## MnO₆Ta₂ [P4₂/mnm]
HSE06 results
calculated direct gap E_g^dir: 3.22 eV
calculated energy gap including spin-orbit interaction: 3.21 eV

## CsSnAsBr6 [P312]
HSE06 results
calculated direct gap E_g^dir: 3.08 eV
calculated energy gap including spin-orbit interaction: 2.93 eV
calculated minimum direct band gap with spin-orbit coupling: 3.03 eV

## BH₃Se [Pmc2₁]
r²SCAN+rVV10 results
calculated direct gap E_g^dir: 4.72 eV

## M'-type LuO₄Ta
GW (G₀W₀@r²SCAN) results
calculated direct gap E_g^dir: 6.71 eV
quasiparticle weight at the valence band maximum: 0.78
quasi-particle pole strength at the conduction band bottom: 0.82
calculated energy gap including spin-orbit interaction: 6.26 eV
calculated minimum direct band gap with spin-orbit coupling: 6.57 eV

## Br₃ClF₂Tl₆ [C2/m]
HSE06 results
calculated direct gap E_g^dir: 2.60 eV
calculated energy gap including spin-orbit interaction: 2.20 eV
calculated minimum direct band gap with spin-orbit coupling: 2.37 eV

## NiTcO5 [C2/c]
HSE06 results
calculated direct gap E_g^dir: 2.27 eV

## Gd₅I₃O₁₀Te₂ [C2/m]
HSE06 results
calculated direct gap E_g^dir: 3.55 eV
calculated energy gap including spin-orbit interaction: 3.29 eV

## Cl₆CuIrRb₂ [P3̄m1]
r²SCAN+rVV10 results
calculated direct gap E_g^dir: 1.11 eV
calculated energy gap including spin-orbit interaction: 1.12 eV

## CaSn3S4 [Pm]
HSE06 results
calculated direct gap E_g^dir: 0.91 eV
calculated energy gap including spin-orbit interaction: 0.70 eV
calculated minimum direct band gap with spin-orbit coupling: 0.84 eV

## ordered Sn₁.₅Ge₀.₅S₃ [P2₁/m]
HSE06 results
calculated direct gap E_g^dir: 1.05 eV
calculated energy gap including spin-orbit interaction: 1.03 eV
calculated minimum direct band gap with spin-orbit coupling: 1.05 eV

## C₁₈H₁₂N₂S₂ [C2]
HSE06 results
calculated direct gap E_g^dir: 3.95 eV
calculated energy gap including spin-orbit interaction: 3.92 eV

## Ac₂LaO₆Rb₃ [C2/m]
HSE06 results
calculated direct gap E_g^dir: 4.61 eV
calculated energy gap including spin-orbit interaction: 4.29 eV
calculated minimum direct band gap with spin-orbit coupling: 4.47 eV

## Li2VO2F2 [Cm]
HSE06 results
calculated direct gap E_g^dir: 2.72 eV

## TlNdMgCl6 [P-31c]
HSE06 results
remark: 4f levels left out
calculated direct gap E_g^dir: 5.05 eV
calculated energy gap including spin-orbit interaction: 4.99 eV
calculated minimum direct band gap with spin-orbit coupling: 5.01 eV

## Cs₃F₉HgZn₂ [P3̄m1]
HSE06 results
calculated direct gap E_g^dir: 4.53 eV
calculated energy gap including spin-orbit interaction: 4.14 eV
calculated minimum direct band gap with spin-orbit coupling: 4.48 eV

## Ca₂IN₂ [C2/c]
HSE06 results
calculated direct gap E_g^dir: 1.20 eV
calculated energy gap including spin-orbit interaction: 1.03 eV

## calcite-type CMnO₃
HSE06 results
calculated direct gap E_g^dir: 5.59 eV

## BaOSZn [P3m1]
HSE06 results
calculated direct gap E_g^dir: 3.56 eV
calculated energy gap including spin-orbit interaction: 3.46 eV
expt.: BaOSZn (orthorhombic): band gap 3.9 eV

## Ca6N3I2Cl [P-3m1]
r2SCAN results
calculated direct gap E_g^dir: 2.79 eV
calculated energy gap including spin-orbit interaction: 2.53 eV

## K₂NiS₄Ti [C2/c]
HSE06 results
calculated direct gap E_g^dir: 2.48 eV

## AgO₈Ta₃ [Ibam]
HSE06 results
calculated direct gap E_g^dir: 3.71 eV
calculated energy gap including spin-orbit interaction: 3.67 eV
calculated minimum direct band gap with spin-orbit coupling: 3.67 eV

## C₁₄H₁₁Cl₃N₄O₂ [P1̄]
HSE06 results
calculated direct gap E_g^dir: 4.31 eV
calculated energy gap including spin-orbit interaction: 4.25 eV

## ordered Zr₀.₅Ti₀.₅O₂ [P1]
r2SCAN results
calculated direct gap E_g^dir: 3.19 eV
expt.: Zr0.5Ti0.5O2 (alloy, Pbcn): band gap 3.65 eV (diffuse reflectance at room temperature)

## CuKNaP [P2₁/m]
HSE06 results
calculated direct gap E_g^dir: 1.98 eV
calculated energy gap including spin-orbit interaction: 1.49 eV